Calculated properties

When S1 Sb1 U1 (I4/mmm) is calculated with MACE-MPA-0 (machine-learned potential) (remark: without LO-TO splitting), the highest-frequency Γ mode without LO–TO splitting is 263 cm^-1.

We ran PET-OMat-S+D3(BJ) (machine-learned potential) on C2H8N4O3 (P21/c) (at 1 GPa) (remark: without LO-TO splitting) and found that its highest-frequency Γ mode without LO–TO splitting is 3442 cm^-1.

We ran PET-MAD-S 1.6+D3(BJ) (machine-learned potential) on Hg2PbTe3 (Cmc21) (remark: without LO-TO splitting) and found that its highest-frequency Γ mode without LO–TO splitting is 143 cm^-1.

We ran SevenNet-0 (machine-learned potential) on BaSrTiSe4 (P21/m) (remark: without LO-TO splitting) and found that its highest-frequency Γ mode without LO–TO splitting is 338 cm^-1.

We ran DFT-r2SCAN on Ga1 Ge1 Rh2 Y1 (P4/nmm) (remark: without LO-TO splitting) and found that its highest-frequency Γ mode without LO–TO splitting is 278 cm^-1.

In the lab, CS2 (Cmce) at ambient pressure shows a highest zone-centre phonon of 1530 cm⁻¹ (ATR infrared). We ran PET-OMAD-S+D3(BJ) (machine-learned potential) on carbon disulfide (P42/mnm) (6 GPa) (remark: without LO-TO splitting) and found that its highest-frequency Γ mode without LO–TO splitting is 1523 cm^-1.

As measured, unstrained Li3PO4 (Pnma) has a highest zone-centre phonon of 1153 cm⁻¹ (powder, infrared absorption). When gamma-lithium phosphate (+1% (010) biaxial strain) is calculated with DFT-r2SCAN (remark: without LO-TO splitting), the highest-frequency Γ mode without LO–TO splitting is 1146 cm^-1.

We ran DFT-PBEsol on Mo8 Ta1 W2 (C2/m) (remark: without LO-TO splitting) and found that its highest-frequency Γ mode without LO–TO splitting is 260 cm^-1.